Calculated properties

BaLuCuSe3 (#63) by HSE06 => calculated band-gap energy 1.82 eV
BePO3F (#146) by DD-r2SCANH => calculated band-gap energy 12.18 eV
ditellurium pentoxide (Te2O5) (#4) by HSE06 => calculated band-gap energy 3.16 eV
K2MgC4 (#122) by r2SCAN => calculated band-gap energy 4.28 eV
1T-TiS2 (P-3m1) by HSE06 => calculated band-gap energy 0.62 eV [measured: band gap = 0.3 eV (CdI2 type, single crystal)]
rubidium calcium chloride (RbCaCl3) (#62) by HSE06 => calculated band-gap energy 6.83 eV
CsLa2BiO6 (#216) by HSE06 => calculated band-gap energy 3.89 eV
Ti2VBr6 (Pnn2) by r2SCAN+rVV10 => calculated band-gap energy 0.69 eV
NbIrSi (#62) by PBE => calculated band-gap energy 0.00 eV
Ba2SnPoO6 (#148) by r2SCANh => calculated band-gap energy 2.75 eV
CsBiO3 (#148) by HSE06 => calculated band-gap energy 2.41 eV
Cs4Pb2Sn3 (#4) by HSE06 => calculated band-gap energy 1.09 eV
PaOF3 (#65) by HSE06 => calculated band-gap energy 5.30 eV
CoP (Pnma) by PBE => calculated band-gap energy 0.00 eV
Sc3TeI7 (#156) by HSE06 => calculated band-gap energy 2.43 eV
HfMnPd2 (Fm-3m) by r2SCAN => calculated band-gap energy 0.00 eV
LiAlPo2 (#122) by HSEsol => calculated band-gap energy 2.04 eV
NaBiHf2O6 (#146) by G0W0 with spin-orbit coupling => calculated band-gap energy 4.41 eV
barium manganese arsenide (BaMn2As2) (#139) by r2SCAN+rVV10 => calculated band-gap energy 0.51 eV [measured: band gap = 0.86 eV (single crystal, infrared transmission)]
Sr3La2Al2O9 (#139) by HSE06 => calculated band-gap energy 4.28 eV
thallium cadmium fluoride (TlCdF3) (#156) by HSE06 => calculated band-gap energy 3.22 eV
Tl2Te5 (#12) by r2SCAN+rVV10 => calculated band-gap energy 0.00 eV
Rb2NaHoF6 (#87) by HSE06 (remark: 4f levels left out) => calculated band-gap energy 8.74 eV
MnPtF6 (R-3) by HSE06 => calculated band-gap energy 3.03 eV
BaSnS3 (#62) by r2SCAN => calculated band-gap energy 1.19 eV
YMoBO6 (P21) by HSE06 => calculated band-gap energy 4.70 eV
LiCuAl2Se4 (#82) by HSE06 => calculated band-gap energy 2.99 eV
Ca6Sn5Si7O30 (#2) by DD-RSH-CAM with spin-orbit coupling => calculated band-gap energy 7.26 eV
Th3O4S2 (#129) by HSE06 => calculated band-gap energy 2.25 eV
Na2OsIr3B4 (#5), spin-paired calculation by r2SCAN => calculated band-gap energy 0.00 eV
Pt3BrCl5 (#8) by HSE06 => calculated band-gap energy 2.17 eV
CsLiMg2Bi2 (#25) by HSEsol => calculated band-gap energy 0.49 eV